C3H7NO4 (Pna21): theory against experiment

### Volume
| source | value | notes |
|---|---|---|
| r2SCAN+rVV10 | 8.64 Å³/atom | calculated |
| experiment | 9.27 Å³/atom | 294 K, diffraction |